Simulation summary

| Compound | Symmetry | System | Functional | Remark | Result | expt. |
|---|---|---|---|---|---|---|
| AlYZn | P6<sub>3</sub>/mmc | - | vdW-DF-cx | doubtful: the average over energy may be far from the value at the Fermi level itself, and can even change the other way | density of states within about 0.2 eV of the Fermi energy 0.591 states/eV per atom | - |
| C34H42N6NiS4 | P-1 | - | r2SCAN+D3(BJ) | - | b-axis lattice constant 8.159 Å; lattice constant c 15.86 Å; theoretical density 1.371 g/cm^3; average distance from each atom to its closest neighbor 1.165 Å; shortest Ni–neighbor distance in the first coordination shell 2.141 Å; longest Ni bond length in the first coordination shell 2.158 Å | - |
| CrNb<sub>3</sub> | P4/mmm | - | AM05 | doubtful: it includes the strain energy of another functional's geometry | ΔE<sub>f</sub> 0.1 eV per atom | - |
| Ni2Co5Cu | Cmmm | - | DFT (PBEsol) | without LO-TO splitting | top zone-centre optical mode 305 cm-1 | - |
| La2Mn2Al2C | C2/m | - | MACE-MPA-0 (machine-learned potential) | - | bulk modulus B 58 GPa | - |
| carbon ditelluride | Pbcn | +0.8% biaxial strain in the (001) plane | r2SCAN+D3(BJ) | doubtful | CBM effective mass 0.74 m_0 | - |
| CaLaCu2Si4 | Amm2 | - | DFT (PBEsol) | - | minimum optical phonon frequency ω<sub>min</sub> at the Γ point (imaginary modes negative) 27.20 cm-1 | - |
| Cd4SeSPo2 | C2 | - | hybrid DFT (HSE06) | - | cell parameter a 9.044 Å; b-axis lattice constant 12.66 Å; lattice constant c 6.395 Å; theoretical density 6.280 g/cm^3; average distance from each atom to its closest neighbor 2.670 Å | - |
| GaN<sub>4</sub>Sc<sub>3</sub> | P-6m2 | - | hybrid DFT (HSE06) | - | calculated lowest direct bandgap 2.455 eV | - |
| LiPt<sub>2</sub>Ta | P4/mmm | - | MACE-MPA-0 (machine-learned potential) | - | minimum optical phonon frequency ω<sub>min</sub> at the Γ point (imaginary modes negative) 77.01 cm-1 | - |
| GaMn<sub>4</sub>Si<sub>3</sub>Sr<sub>2</sub> | Amm2 | - | BEEF-vdW | doubtful: it includes the strain energy of another functional's geometry | ΔE<sub>f</sub> -0.3 eV per atom | - |
| Pb5SnSTeSe4 | Cm | - | hybrid DFT (HSE06) | - | calculated lowest direct bandgap 0.463 eV | - |
| Co<sub>2</sub>Nb<sub>3</sub>NiSi<sub>3</sub> | P3m1 | - | DFT-LDA | - | density of states within about 0.2 eV of the Fermi energy 0.450 states/eV per atom | - |
| Co<sub>5</sub>TaZn<sub>4</sub> | P4/mmm | on the lattice of TaPd5Zn4 | DFT-LDA | - | density of states within about 0.2 eV of the Fermi energy 1.513 states/eV per atom; spin polarization near E<sub>F</sub> -61.63 %; largest local magnetic moment (spin contribution) 1.231 μ_B | - |
| Sr2MnWO6 | P21/c | - | DFT (r2SCAN) | not the ground state | Hill shear modulus 62.95 GPa; VRH Young's modulus 164.4 GPa; largest local magnetic moment (spin contribution) 4.308 μ_B; Poisson's ratio (Voigt–Reuss–Hill average) 0.305; longitudinal sound velocity v<sub>l</sub> (polycrystalline) 5.844 km/s; speed of sound (shear waves, polycrystal) 3.093 km/s | ordered moment = 4.54 μB (for Mn, 2.4 K, neutron powder diffraction) |
| AlAu<sub>10</sub>GaSr<sub>2</sub> | P-4m2 | -3% uniaxial strain along [001] | DFT-LDA | - | density of states within about 0.4 eV of the Fermi energy 0.334 states/eV per atom | - |
| Al<sub>3</sub>CoMn<sub>2</sub> | P4/mmm | -3% biaxial strain in the (001) plane | DFT (PBEsol) | - | cell parameter a 2.684 Å; lattice constant c 10.00 Å; theoretical density 5.756 g/cm^3; average distance from each atom to its closest neighbor 2.500 Å; shortest Mn–neighbor distance in the first coordination shell 2.573 Å; longest Mn bond length in the first coordination shell 2.684 Å | - |
| MgCu2SiSSe3 | Cm | +1.6% biaxial strain in the (001) plane | DFT-LDA | - | calculated lowest direct bandgap 0.802 eV | - |
| CrCu<sub>2</sub>Fe<sub>5</sub> | I4/mmm | - | DFT (r2SCAN) | doubtful | density of states within about 0.2 eV of the Fermi energy 0.690 states/eV per atom; spin polarization near E<sub>F</sub> -61.69 %; C<sub>11</sub> 100.0 GPa; C<sub>12</sub> 106.2 GPa; C<sub>13</sub> 102.8 GPa; C<sub>33</sub> 226.5 GPa | - |
| Co<sub>2</sub>FePt | P4/mmm | - | MACE-MPA-0 (machine-learned potential) | - | bulk modulus B 202 GPa | - |
| MgSn3S2Se2 | R-3m | - | hybrid DFT (HSE06) | - | calculated energy gap 0.0 eV | - |
| Ge<sub>5</sub>Ni<sub>2</sub>Pt<sub>3</sub>Ti<sub>5</sub> | C2 | - | SOGGA | - | average volume per atom 16 Å^3/atom | - |
| Mg<sub>2</sub>N<sub>3</sub>Sb | C2/c | - | rev-vdW-DF2 | - | calculated energy gap 1.4 eV | - |
| Ni3In4Sn | P4mm | +1.5% uniaxial strain along [110] | DFT (PBEsol) | - | strain energy 1.097 meV atom⁻¹; longitudinal stress in uniaxial tension (+) or compression (−) 1.433 GPa | - |